DFT results

LaIrP (I4₁md, No. 109) was studied in PET-OMAD-S (machine-learned potential), where its lowest optical phonon at the zone centre (negative if imaginary) equals -26.88 cm⁻¹. CuCo₂AlO₄ (C2/m, No. 12) was studied in PBEsol, where its volume equals 10 Å³/atom. PdAu (Fd-3m) was studied in r2SCAN, where its density equals 15.52 g/cm³, its mean distance to the nearest neighbour equals 2.842 Å and its lattice constant a equals 8.039 Å. SrAg2Si2 (I4/mmm) (+2% biaxial strain in the (001) plane) was studied in PET-OMAD-S (machine-learned potential), where its lowest optical phonon at the zone centre (negative if imaginary) equals 76.30 cm⁻¹. CsHgSbSe₃ (Cmc2₁, No. 36) (-2% (100) biaxial strain) was studied in WC, where its theoretical smallest direct gap equals 1.092 eV. In experiments on unstrained CsHgSbSe3 (Cmcm), the band gap is 1.6 eV (powder, diffuse reflectance). Within WC, Ru₂FeSn (Fm3̄m, No. 225) is found to have a net magnetic moment of 1.0 μB/atom. Measurements on it find a saturation moment per atom of 0.825 μB (Heusler, 77 K, in a field of 7 kOe). Within PET-OMat-S (machine-learned potential), CdHgTe₂ (P4̄m2, No. 115) (remark: without LO-TO splitting) is found to have a highest zone-center phonon frequency of 133 cm-1. Within PBEsol, Ag3ClBr2 (P-6m2) is found to have a formation energy of -0.4 eV/atom.